compound & symmetry & system & functional & remark & result & measured \\
\hline
Zr2GeSiTe8 & Pmmm & - & PET-OMAD-S (machine-learned potential) & without LO-TO splitting & highest-frequency Γ mode without LO–TO splitting 233 cm-1 & - \\
Y2HfGeO7 & No. 8 & - & GGA-PBE & - & atomic volume 15 Å³ per atom & - \\
Cd3SSe2 & No. 71 & - & GGA-PBEsol & - & atomic volume 22 Å³ per atom & - \\
RbCdSb & P4/nmm & -1.2% biaxial strain in the (001) plane & r²SCAN & - & lattice parameter a 4.872 angstrom; unit-cell parameter c 8.616 angstrom; theoretical density 5.191 g/cm^3; mean distance to the closest neighbouring atom 3.205 angstrom; shortest center-to-vertex distance in the Cd coordination polyhedron 2.976 angstrom; d_max from Cd to its first coordination shell 2.976 angstrom & unstrained RbCdSb (P4/nmm): a = 4.823 Å (single crystal, 100 K, single-crystal X-ray diffraction) \\
YSc2N3 & No. 164 & - & GGA-PBEsol & - & atomic volume 12 Å³ per atom & - \\
AgYO2 & No. 194 & - & HSE06@PBE & - & calculated E_g 4.0 eV & - \\
MoSSe & - & two-dimensional structure, isotropic in-plane strain of +2% & GFN1-xTB (tight binding) & without LO-TO splitting & highest-frequency Γ mode without LO–TO splitting 367 cm-1 & - \\
TiIn2Bi2As & No. 187 & under an applied pressure of 1 GPa & LDA & - & near-Fermi-level density of states (DOS, window half-width ≈ 0.2 eV) 0.587 states/eV per atom; spin polarisation of the electronic states near the Fermi level 66.29 %; maximum site-projected spin moment 0.925 Bohr magnetons & - \\
Li2SbNbO6 & No. 148 & under uniaxial strain of +1.5% in the [0001] direction, other dimensions fixed & GGA-PBEsol & - & mean distance to the closest neighbouring atom 1.984 angstrom; shortest center-to-vertex distance in the Li coordination polyhedron 1.985 angstrom; d_max from Li to its first coordination shell 1.985 angstrom & - \\
BaSrTi2O6 & Fm-3m & -3% biaxial strain in the (111) plane, other dimensions held & GGA-PBEsol & - & orientationally averaged effective hole mass (harmonic average) 1.043 m₀; energy relative to the unstrained structure 34.06 meV/atom; average in-plane stress (tensile positive) -15.49 GPa & - \\
Sc2InAlO6 & No. 146 & under an applied pressure of 4 GPa & MACE-MPA-0 (machine-learned potential) & - & atomic volume 11 Å³ per atom & - \\
Nb4Zr2C3 & No. 12 & - & r²SCAN & - & near-Fermi-level density of states (DOS, window half-width ≈ 0.2 eV) 0.606 states/eV per atom & - \\